Calculated properties

1. Ru2CO (P-6m2): DFT (PBEsol) lattice parameter a 2.779 angstrom, lattice constant c 11.96 angstrom, density 9.554 g/cm^3, mean distance to the closest neighbouring atom 2.093 angstrom
2. MnSnTa2O8 (C2/m), +2.4% biaxial strain in the (100) plane: DFT (PBEsol) lattice parameter a 8.605 angstrom, b-axis length 6.078 angstrom, lattice constant c 6.771 angstrom, density 6.232 g/cm^3, mean distance to the closest neighbouring atom 1.878 angstrom, minimum first-shell distance around Sn 2.026 angstrom; vs measured: unstrained MnSnTa2O8 (wodginite, C2/c): density 7.69 g/cm³ (single crystal, natural mineral)
3. Al10MoW (P312), [1-100] axis strained uniaxially by +1.5%: DFT (r2SCAN) lattice parameter a 4.916 angstrom, lattice constant c 8.809 angstrom, density 4.995 g/cm^3, mean distance to the closest neighbouring atom 2.734 angstrom, minimum first-shell distance around Al 2.727 angstrom, longest Al bond length in the first coordination shell 2.892 angstrom
4. Ni3Dy3P4 (I-43d): DFT (PBE) lattice parameter a 8.796 angstrom
5. KF (Fm-3m), [111] axis strained uniaxially by +1%: DFT (PBEsol) lattice parameter a 5.316 angstrom, density 2.569 g/cm^3, mean distance to the closest neighbouring atom 2.658 angstrom, minimum first-shell distance around F 2.658 angstrom, longest F bond length in the first coordination shell 2.658 angstrom, average lateral strain -0.323 %; vs measured: unstrained KF (Fm-3m): a = 5.347 Å (298 K); unstrained KF (cubic, Fm-3m): density 2.48 g/cm³ (298 K)
6. TiZrO4 (Pc): DFT (LDA) lattice parameter a 4.912 angstrom, b-axis length 4.915 angstrom, lattice constant c 5.292 angstrom, density 5.313 g/cm^3, mean distance to the closest neighbouring atom 1.899 angstrom, angle β between the conventional lattice vectors a and c 96.43 °; vs measured: TiZrO4 (orthorhombic, Pbcn): density 5.15 g/cm³ (theoretical density from unit cell)
7. SnGe2Si3N8 (C2), -2% biaxial strain parallel to (001): DFT (PBEsol) lattice parameter a 9.290 angstrom, b-axis length 6.664 angstrom, lattice constant c 6.591 angstrom, density 5.102 g/cm^3, mean distance to the closest neighbouring atom 1.758 angstrom, minimum first-shell distance around Sn 1.961 angstrom
8. Ta2Hf3S2Se8 (Cm), +1% biaxial strain parallel to (010): PBE+D3(BJ) lattice parameter a 22.27 angstrom, b-axis length 3.559 angstrom, lattice constant c 8.806 angstrom, density 7.767 g/cm^3, mean distance to the closest neighbouring atom 2.582 angstrom, minimum first-shell distance around Hf 2.509 angstrom
9. alpha-Sr2VO4 (I4/mmm): DFT (PBE) lattice parameter a 3.826 angstrom, lattice constant c 12.75 angstrom, density 5.161 g/cm^3, mean distance to the closest neighbouring atom 2.110 angstrom; vs measured: a = 3.837, c = 12.569 Å (single crystal, single-crystal diffraction)
10. CoSe (P63/mmc), at 6 GPa: DFT (PBEsol) lattice parameter a 3.508 angstrom, lattice constant c 5.047 angstrom, density 8.513 g/cm^3, mean distance to the closest neighbouring atom 2.386 angstrom, minimum first-shell distance around Se 2.386 angstrom, longest Se bond length in the first coordination shell 2.386 angstrom; vs measured: CoSe (B8, P63/mmc) at ambient pressure: density 7.647 g/cm³; CoSe (freboldite, P63/mmc) at ambient pressure: a = 3.61, c = 5.28 Å
11. CoMnTa6C8 (C2/m), +2% biaxial strain parallel to (100): DFT (PBEsol) lattice parameter a 11.81 angstrom, b-axis length 4.487 angstrom, lattice constant c 6.477 angstrom, density 13.04 g/cm^3, mean distance to the closest neighbouring atom 1.885 angstrom, minimum first-shell distance around Co 2.067 angstrom
12. Mg4GeSiO8 (P3m1): DFT (PBEsol) lattice parameter a 5.968 angstrom, lattice constant c 4.871 angstrom, density 3.602 g/cm^3, mean distance to the closest neighbouring atom 1.808 angstrom, minimum first-shell distance around Ge 1.729 angstrom, longest Ge bond length in the first coordination shell 1.789 angstrom
13. Cu5Au3Sb8 (P-3m1), -1% biaxial strain parallel to (0001): DFT (r2SCAN) lattice parameter a 4.236 angstrom, lattice constant c 21.30 angstrom, density 9.445 g/cm^3, mean distance to the closest neighbouring atom 2.685 angstrom, minimum first-shell distance around Au 2.707 angstrom, longest Au bond length in the first coordination shell 2.868 angstrom
14. orthorhombic perovskite TiBaO3, +1% biaxial strain parallel to (001): DFT (LDA) lattice parameter a 3.974 angstrom, b-axis length 5.661 angstrom, lattice constant c 5.586 angstrom, density 6.162 g/cm^3, mean distance to the closest neighbouring atom 2.067 angstrom, minimum first-shell distance around O 1.872 angstrom; vs measured: TiBaO3 (Amm2): a = 3.99, b = 5.669, c = 5.682 Å (diffraction, on the paper's own axes); unstrained TiBaO3 (P4mm): density 6.017 g/cm³ (theoretical (fully dense) density)
15. In4P3Sb (Amm2): DFT (PBE) lattice parameter a 4.328 angstrom, b-axis length 8.681 angstrom, lattice constant c 12.28 angstrom, density 4.853 g/cm^3, mean distance to the closest neighbouring atom 2.617 angstrom
16. Fe5Mn2 (R-3m), [0001] axis strained uniaxially by +1.5%: DFT (PBE) (remark: doubtful) lattice parameter a 2.440 angstrom, lattice constant c 42.65 angstrom, density 8.811 g/cm^3, mean distance to the closest neighbouring atom 2.440 angstrom, minimum first-shell distance around Fe 2.440 angstrom, longest Fe bond length in the first coordination shell 2.475 angstrom
17. Zr3Hf2C5 (R-3m), +1% biaxial strain parallel to (10-10): DFT (PBE) lattice parameter a 3.309 angstrom, lattice constant c 40.98 angstrom, density 8.790 g/cm^3, mean distance to the closest neighbouring atom 2.340 angstrom, minimum first-shell distance around Hf 2.330 angstrom, longest Hf bond length in the first coordination shell 2.350 angstrom
18. HgCd5Se6 (Cm), [100] axis strained uniaxially by +1.2%: DFT (PBEsol) lattice parameter a 16.13 angstrom, b-axis length 4.303 angstrom, lattice constant c 10.21 angstrom, density 6.010 g/cm^3, mean distance to the closest neighbouring atom 2.640 angstrom, minimum first-shell distance around Se 2.637 angstrom
19. TiHfGeSi3 (C2), [100] axis strained uniaxially by +1%: DFT (PBEsol) lattice parameter a 4.987 angstrom, b-axis length 8.435 angstrom, lattice constant c 5.025 angstrom, density 6.931 g/cm^3, mean distance to the closest neighbouring atom 2.597 angstrom, minimum first-shell distance around Ge 2.593 angstrom
20. Ti2ZrBa3O9 (Amm2), +1% biaxial strain parallel to (001): DFT (r2SCAN) lattice parameter a 4.121 angstrom, b-axis length 5.805 angstrom, lattice constant c 17.16 angstrom, density 6.009 g/cm^3, mean distance to the closest neighbouring atom 2.144 angstrom, minimum first-shell distance around Ti 1.891 angstrom
21. In2PAs (P-4m2), [001] axis strained uniaxially by +2%: DFT (PBEsol) lattice parameter a 4.200 angstrom, lattice constant c 6.097 angstrom, density 5.180 g/cm^3, mean distance to the closest neighbouring atom 2.580 angstrom, minimum first-shell distance around P 2.565 angstrom, longest P bond length in the first coordination shell 2.565 angstrom
22. NbP (I41md): DFT (PBE) lattice parameter a 3.343 angstrom, lattice constant c 11.43 angstrom, density 6.441 g/cm^3, mean distance to the closest neighbouring atom 2.540 angstrom, minimum first-shell distance around Nb 2.540 angstrom, longest Nb bond length in the first coordination shell 2.546 angstrom; vs measured: a = 3.325, c = 11.38 Å (NbP type, room-temperature phase), density 6.5 g/cm³ (tetragonal, 298 K)
23. tetragonal PbCsI3, +2% biaxial strain parallel to (001): DFT (PBE) lattice parameter a 9.016 angstrom, lattice constant c 6.451 angstrom, density 4.565 g/cm^3, mean distance to the closest neighbouring atom 3.409 angstrom, minimum first-shell distance around I 3.226 angstrom, longest I bond length in the first coordination shell 3.270 angstrom; vs measured: unstrained PbCsI3 (β, tetragonal perovskite, P4/mbm): a = 8.827, c = 6.299 Å (high-temperature phase)
24. MoTiSeTe3 (P3m1), [11-20] axis strained uniaxially by -1.5%: rev-vdW-DF2 lattice parameter a 3.555 angstrom, lattice constant c 13.81 angstrom, density 6.735 g/cm^3, mean distance to the closest neighbouring atom 2.685 angstrom, minimum first-shell distance around Se 2.573 angstrom, longest Se bond length in the first coordination shell 2.591 angstrom
25. W4S3Se5 (Cm), -1.5% biaxial strain parallel to (100): PBE+D3(BJ) lattice parameter a 25.84 angstrom, b-axis length 3.183 angstrom, lattice constant c 5.512 angstrom, density 9.196 g/cm^3, mean distance to the closest neighbouring atom 2.453 angstrom, minimum first-shell distance around Se 2.521 angstrom
26. BiK3O3 (P213), -1.5% biaxial strain parallel to (111): DFT (PBEsol) lattice parameter a 8.298 angstrom, density 4.353 g/cm^3, mean distance to the closest neighbouring atom 2.322 angstrom, minimum first-shell distance around O 2.061 angstrom, longest O bond length in the first coordination shell 2.066 angstrom, perpendicular strain ε⊥ along the (111) normal 1.248 %
27. MoSeTe, sheet, uniaxially strained in-plane by +1.2%, normal to a shortest lattice vector: DFT (PBE) lattice parameter a 3.429 angstrom, b-axis length 6.009 angstrom, mean distance to the closest neighbouring atom 2.610 angstrom, thickness between the outermost atoms 3.647 angstrom, minimum first-shell distance around Mo 2.550 angstrom, longest Mo bond length in the first coordination shell 2.744 angstrom
28. PbCdS2 (P3m1), at 0.5 GPa: DFT (PBE) lattice parameter a 4.239 angstrom, lattice constant c 7.795 angstrom, density 5.254 g/cm^3, mean distance to the closest neighbouring atom 2.631 angstrom, minimum first-shell distance around Pb 2.779 angstrom, longest Pb bond length in the first coordination shell 3.096 angstrom
29. GeSi7 (Pmm2): DFT (PBEsol) lattice parameter a 3.862 angstrom, b-axis length 7.729 angstrom, lattice constant c 5.451 angstrom, density 2.747 g/cm^3, mean distance to the closest neighbouring atom 2.356 angstrom
30. Ru2Si (P63/mmc), at 16 GPa: DFT (PBEsol) lattice parameter a 4.075 angstrom, lattice constant c 5.151 angstrom, density 10.32 g/cm^3, mean distance to the closest neighbouring atom 2.427 angstrom, average Ru-site bond length (first coordination sphere) 2.611 angstrom; vs measured: Ru2Si (orthorhombic, Pnma) at ambient pressure: density 9.75 g/cm³
31. NaNbO3 (R3m), +1.5% biaxial strain in the (0001) plane: DFT (PBE) lattice parameter a 5.716 angstrom, lattice constant c 6.887 angstrom, density 4.189 g/cm^3, minimum first-shell distance around O 1.894 angstrom, longest O bond length in the first coordination shell 2.144 angstrom, perpendicular strain ε⊥ along the (0001) normal -1.168 %; vs measured: unstrained NaNbO3 (orthorhombic, Pbcm): density 4.55 g/cm³
32. Ge4SSe2Te (Pm): r²SCAN+rVV10 lattice parameter a 4.569 angstrom, b-axis length 3.849 angstrom, lattice constant c 11.05 angstrom, density 5.195 g/cm^3, mean distance to the closest neighbouring atom 2.526 angstrom, angle β between the conventional lattice vectors a and c 90.43 °